Computed values

When ZrSr5BaO8 (Immm, no. 71) is calculated with r2SCAN0, the calculated minimum direct band gap is 5.791 eV.
When zinc-blende tin(II) telluride is calculated with hybrid DFT (HSE06), the calculated minimum direct band gap is 1.135 eV. Measurements on SnTe (rock salt, Fm-3m) find a band gap of 0.18 eV.
We ran DD-r2SCANH on C6H2Cl2N2O (P212121) (on the lattice of C6H2Br2N2O) and found that its calculated minimum direct band gap is 4.485 eV.
When high quartz (silica) (+1.6% [0001] uniaxial strain) is calculated with GW (G0W0@PBE), the calculated minimum direct band gap is 8.853 eV. Experimentally, unstrained SiO2 (P42/mnm) has an optical gap of 8.75 eV (single crystal, 290 K, optical absorption threshold).
When SnCd4Te5 (R3m) is calculated with TASK, the calculated minimum direct band gap is 1.802 eV.
We ran mBEEF on Al5Ga3Sb7As (R3m, no. 160) and found that its calculated minimum direct band gap is 0.554 eV.
When germanium carbide (GeC) (P63/mmc, no. 194) (-2.4% [0001] uniaxial strain) is calculated with GW (G0W0@HSE06), the calculated minimum direct band gap is 0.988 eV.
When Be2Si2BiAs3 (C2) is calculated with DD-r2SCANH, the calculated minimum direct band gap is 1.255 eV and the median photon energy hν for optical transitions is 4.567 eV.